Computed values

Task: estimate the hybrid DFT (HSE06) result for SnCaO<sub>3</sub> (R-3).
Answer: computed E<sub>gap</sub> 4.80 eV
When it is measured, the band gap is 4.4 eV (powder, optical absorption).

Task: estimate the hybrid DFT (HSE06) result for As2Se3 (R-3m).
Answer: computed E<sub>gap</sub> 0.88 eV
In the lab, As2Se3 (amorphous) shows an optical gap of 1.73 eV (300 K, bulk glass).